r2SCAN gives Zr5Ru (P4/mmm) a volume per atom of 21.2 Å3/atom.
r²SCAN+rVV10 predicts that C₅H₄O₄N₂ (P2₁) has a volume per atom of 9.8 Å3/atom. Experimentally, it has a volume of 10.71 Å³/atom (293 K, diffraction).
r2SCAN predicts that cubic barium lead oxide has a volume per atom of 15.8 Å3/atom. Measurements on BaPbO3 (C2/m) find a volume of 15.47 Å³/atom (diffraction).
r²SCAN+U predicts that Mg₂MnO₃ (P-3m1) has a volume per atom of 9.9 Å3/atom.
r2SCAN predicts that MgTiPd₂Sb₂ (I-42d) has a volume per atom of 20.2 Å3/atom.
r2SCAN predicts that ZrCu₃Ga (P2₁/m) has a volume per atom of 14.4 Å3/atom.
r2SCAN gives Zr8Ag (I4/mmm) a volume per atom of 22.3 Å3/atom.
r2SCAN gives ZrPd6Zn (P4/mmm) a volume per atom of 15.3 Å3/atom.
r2SCAN gives Y₂AlSi (Pmc2₁) a volume per atom of 23.4 Å3/atom.
r²SCAN+rVV10 gives C₆H₁₄ClNO (P2₁) a volume per atom of 8.4 Å3/atom. Experiment gives C6H14ClNO (P21) a volume of 9.12 Å³/atom (293 K, diffraction).
r²SCAN+rVV10 gives CoPdTe₄ (P2/m) a volume per atom of 23.6 Å3/atom.
r2SCAN gives Hf3CuC (Cmcm) a volume per atom of 16.4 Å3/atom.
r2SCAN gives PuNi3-type GdFe₃ (R-3m) a volume per atom of 16.0 Å3/atom. Measurements on GdFe3 (R-3m) find a volume of 15.70 Å³/atom (diffraction).
r2SCAN predicts that K₂Mg₃SiP₄ (C222) has a volume per atom of 24.3 Å3/atom.
r2SCAN gives GdPdIn2 (Cmcm) a volume per atom of 22.3 Å3/atom.
r²SCAN+rVV10 predicts that C₁₀H₁₆N₂O₉S₃ (P-1) has a volume per atom of 9.3 Å3/atom.
r2SCAN predicts that Sr₂NiH₄ (Pmmn) has a volume per atom of 15.1 Å3/atom.
r2SCAN gives ZrCrP (I4/mmm) a volume per atom of 15.5 Å3/atom.
r2SCAN gives Sc₆MnRu₅ (Immm) a volume per atom of 16.7 Å3/atom.
r²SCAN+rVV10 predicts that CdS (cadmium monosulfide) (Pmmn) has a volume per atom of 27.2 Å3/atom. In experiments on CdS (F-43m), the volume is 24.81 Å³/atom (diffraction).
r²SCAN+rVV10 predicts that Na₂TlSbBr₆ (R3) has a volume per atom of 32.5 Å3/atom.
r2SCAN predicts that CsK₂IrO₄ (I4/mmm) has a volume per atom of 19.8 Å3/atom.
r2SCAN predicts that EuAsO₂Cl (P2₁/m) has a volume per atom of 19.7 Å3/atom.
r²SCAN+rVV10 predicts that Rb₄MgAs₂ (R-3m) has a volume per atom of 42.7 Å3/atom.